## ordered Mg0.5Zn0.5O in P-4m2, +1% (001) biaxial strain
B3LYP results
calculated smallest direct gap: 3.880 eV
lab value: Mg0.5Zn0.5O (alloy, P63mc): band gap 4.5 eV (film)

## Rb2TlI3 in Immm, -1.5% biaxial strain in the (001) plane
GW (G0W0@HSE06) results
calculated smallest direct gap: 5.501 eV

## Cd4MgZnSe5Te in Cm, -3% (001) biaxial strain
r2SCAN0+SOC results
calculated smallest direct gap: 2.391 eV
energy relative to the unstrained cell: 11.47 meV/atom
mean in-plane stress, positive in tension: -2.227 GPa

## tin(IV) sulfide in Pnnm, using the PbS2 cell parameters
r2SCAN50 results
calculated smallest direct gap: 3.186 eV
lab value: unstrained SnS2 (CdI2 type (C6), P-3m1): smallest direct gap 2.88 eV (direct transition, optical absorption)

## zinc hexafluorotitanate in Fm-3m
HISS results
calculated smallest direct gap: 7.793 eV

## Cs4RbCuO2Te in P4/mmm, under +2.25% shear between [110] and [001]
r2SCAN results
calculated smallest direct gap: 0.978 eV

## CdSbP in C2, +1.5% uniaxial strain along [100]
LDA results
remark: doubtful: the gap is so narrow that the bands may be crossed or inverted
calculated smallest direct gap: 0.610 eV

## tetragonal silicon disulfide in I-42d, +0.8% (110) biaxial strain
PBEsol results
calculated smallest direct gap: 3.053 eV

## PbSn2Te2Se in C2
HSE06 results
calculated smallest direct gap: 0.431 eV

## RbSe in Immm, using the KSe cell parameters
BLYP results
calculated smallest direct gap: 1.254 eV

## h-boron nitride in P6_3/mmc, +1.5% [1-100] uniaxial strain
GFN1-xTB (tight binding) results
calculated smallest direct gap: 3.988 eV
lab value: BN (hexagonal (h-BN), P63/mmc): smallest direct gap 6.4 eV (film, 300 K, photocurrent spectroscopy)

## Na2PbHgCl6 in R3
r2SCAN results
calculated smallest direct gap: 3.068 eV

## SnPt2S2Se4 in C2
r2SCAN+rVV10 results
calculated smallest direct gap: 1.016 eV

## GeTiO4 in Cmmm
vdW-DF results
calculated smallest direct gap: 1.032 eV

## AgInTe2 in I-42d, -1.6% biaxial strain in the (100) plane
HSE06 results
calculated smallest direct gap: 0.989 eV
energy relative to the unstrained cell: 2.392 meV/atom
mean in-plane stress, positive in tension: -0.706 GPa
lab value: unstrained AgInTe2 (I-42d): smallest direct gap 1.12 eV (300 K, absorption)

## SrBi2O6 in P-31m, at 9 GPa
r2SCAN results
calculated smallest direct gap: 2.204 eV

## FeSi-type ruthenium monosilicide in P2_13, +3% strain along [001], no Poisson relaxation
HSE06 results
calculated smallest direct gap: 0.818 eV
energy relative to the unstrained cell: 11.77 meV/atom
uniaxial stress, positive in tension: 9.358 GPa
lab value: unstrained RuSi (P213): band gap 0.31 eV (activated resistivity)

## BaMg2O3 in Immm
DD-r2SCANH results
calculated smallest direct gap: 6.150 eV

## Zn3SeTe2 in P3m1
PBEsol results
calculated smallest direct gap: 0.582 eV

## CuAlCOCl4 in P-1
r2SCAN+D4 results
remark: doubtful: the cell may not be fully relaxed
calculated smallest direct gap: 4.085 eV

## RbMgCuSe2 in P2/c, using the KMgCuSe2 cell parameters
HSE06 results
calculated smallest direct gap: 3.501 eV

## cadmium metaborate in Cccm, -0.8% [100] uniaxial strain
r2SCAN+D3(BJ)-ATM results
calculated smallest direct gap: 3.795 eV

## Cs2O8IBr in I-4m2, (001) biaxial strain, ε_∥ = +1.5%, ε_⊥ = 0
HSE06 results
calculated smallest direct gap: 4.641 eV

## Lu2Al2GaN5 in R-3m, -3.6% uniaxial strain along [1-100]
PBE0 results
calculated smallest direct gap: 3.606 eV

## Be2Hg2STe3 in Pmm2, (001) biaxial strain, ε_∥ = -3%, ε_⊥ = 0
optB86b-vdW results
calculated smallest direct gap: 0.158 eV

## ordered BaSe0.25Te0.75 in Pmmm, at a pressure of 6 GPa
LDA results
calculated smallest direct gap: 0.985 eV

## BaBr3 in P-1
PBEsol+D3 results
calculated smallest direct gap: 2.145 eV

## LuScCu2O2Te2 in P4mm, using the LuScCu2O2Se2 cell parameters
PBEsol+U+D3(BJ)-ATM results
calculated smallest direct gap: 1.772 eV

## Cs2Li2OIBr in I4mm
GW (G0W0@PBEsol) results
calculated smallest direct gap: 3.086 eV

## ZnAt2 in P4_2/nmc
LDA results
calculated smallest direct gap: 1.122 eV

## γ-TaNO, -3% [001] uniaxial strain
HISS+SOC results
calculated smallest direct gap: 4.230 eV
lab value: unstrained TaNO (C2/m): smallest direct gap 2.59 eV (powder, optical)

## ordered InTe0.5Se0.5 in Cm, +2% [010] uniaxial strain
HISS+SOC results
calculated smallest direct gap: 1.612 eV